At the CAM-B3LYP level, Rb3KZn2Pb2 (Pm) (-2.25% biaxial strain in the (001) plane, other dimensions held) shows a calculated direct gap E_g,dir of 3.079 eV.
According to LDA, CH2ClI (Pna21) has a calculated direct gap E_g,dir of 3.454 eV.
At the M05-2X level, TiZr2S5Se (Cm) shows a calculated direct gap E_g,dir of 3.782 eV.
According to HSE06, KLiCdO2 (C2/m) has a calculated direct gap E_g,dir of 2.667 eV.
At the N12-SX level, AgNa2VSe4 (I-42m) shows a calculated direct gap E_g,dir of 1.442 eV.
At the DSH level, SrLaF5 (P4/mmm) shows a calculated direct gap E_g,dir of 10.41 eV.
According to HSE06, Bi2O3 (P31c) (-3.6% biaxial strain parallel to (0001)) has a calculated direct gap E_g,dir of 2.257 eV. In experiments on unstrained Bi2O3 (β, tetragonal, P-421c), the band gap is 2.58 eV.
According to mTASK, Bi2SiN2O2 (P-3m1) has a calculated direct gap E_g,dir of 2.210 eV.
At the HSE06@PBE level, InGa3Al2N6 (R3) shows a calculated direct gap E_g,dir of 3.210 eV.
At the PBEsol level, ScF3 (Pm-3m) (-1% uniaxial strain along [110]) shows a calculated direct gap E_g,dir of 6.715 eV.
According to PBE0, GaAl3B2N6 (P3m1) (pressure: 10 GPa) has a calculated direct gap E_g,dir of 6.053 eV.
According to HSEsol, a free-standing 2D crystal of Ge4Se3Te has a calculated direct gap E_g,dir of 1.112 eV and a direction-averaged hole mass m_h (harmonic mean) of 0.099 m_e.
According to DSH, Pb2HgO2Cl2 (C2/m) (+2.4% biaxial strain in the (010) plane) has a calculated direct gap E_g,dir of 4.311 eV and a median energy of optical transitions of 8.063 eV.
At the HISS+SOC level, C10H12P2O4 (P-1) shows a calculated direct gap E_g,dir of 5.199 eV.
According to HSE06, MgYNO (Pca2_1) (in the MgLaNO lattice) has a calculated direct gap E_g,dir of 3.233 eV.
At the SCAN+rVV10 level, C4H6N4O4 (R-3) (pressure: 4 GPa) shows a calculated direct gap E_g,dir of 2.896 eV.
At the evGW0@r2SCAN level, CaGe3Te4 (Pm) shows a calculated direct gap E_g,dir of 0.782 eV and a median energy of optical transitions of 2.320 eV.
According to GW (G₀W₀@r2SCAN), TeAsI (P2_1/m) (+2.4% biaxial strain parallel to (100)) has a calculated direct gap E_g,dir of 1.412 eV.
According to HSE06, Cs2PdSe2 (Immm) has a calculated direct gap E_g,dir of 2.367 eV.
At the HSE06+D3(BJ) level, C5H4N2O3S2 (P-1) (pressure: 1 GPa) shows a calculated direct gap E_g,dir of 3.224 eV.
At the TASK level, RbTiPO5 (Pna21) (at 2.5 GPa) shows a calculated direct gap E_g,dir of 4.099 eV. Measurements on RbTiPO5 (Pna21) at ambient pressure find an optical gap of 3.44 eV (along a, polarized transmission).
According to HSE06, wolframite InTaO4 (P2/c) (+1% biaxial strain in the (010) plane) has a calculated direct gap E_g,dir of 5.328 eV and a median energy of optical transitions of 9.562 eV.
At the HSE06 level, KMgBiI6 (P312) shows a calculated direct gap E_g,dir of 3.624 eV.
According to PBEsol+D3(BJ), MgCd3Te4 (I-42m) (+0.75% biaxial strain parallel to (110)) has a calculated direct gap E_g,dir of 1.016 eV.
At the GW (G₀W₀@HSE06) level, stishovite (SiO2) (P4_2/mnm) shows a calculated direct gap E_g,dir of 8.931 eV. When it is measured, the optical gap is 8.75 eV (single crystal, 290 K, optical absorption threshold).
At the HSE06 level, cubic perovskite NaNbO3 (pressure: 2 GPa) shows a calculated direct gap E_g,dir of 3.877 eV. Measurements on NaNbO3 (Pbcm) at ambient pressure find a smallest direct gap of 4.45 eV (295 K, spectroscopic ellipsometry).
At the HSE06+D3(BJ) level, C3H6N8 (P-1) (pressure: 1 GPa) shows a calculated direct gap E_g,dir of 5.282 eV.
At the r²SCAN level, double perovskite Cs2ScAgBr6 shows a calculated direct gap E_g,dir of 3.262 eV.
According to LDA+U, BaSr2Ti3O9 (P4/mmm) has a calculated direct gap E_g,dir of 2.477 eV.
At the HSE06+D3 level, gray Se (strained +3% in shear between [11-20] and [0001]) shows a calculated direct gap E_g,dir of 2.324 eV, a direction-averaged hole mass m_h (harmonic mean) of 0.479 m_e, a median energy of optical transitions of 4.979 eV, a strain energy E_s of 0.999 meV atom⁻¹ and a τ_shear of 0.368 GPa. In the lab, unstrained Se (P3221) shows a smallest direct gap of 1.95 eV (at an unstated temperature). In the lab, unstrained Se (trigonal, P3121) shows a hole mass of 1.4 m_e (density-of-states).
At the HSE06 level, ScBiGa2O6 (P-3) shows a calculated direct gap E_g,dir of 3.743 eV.
At the HSE06 level, NaLiZrF6 (P312) (in the NaLiTiF6 lattice) shows a calculated direct gap E_g,dir of 9.227 eV.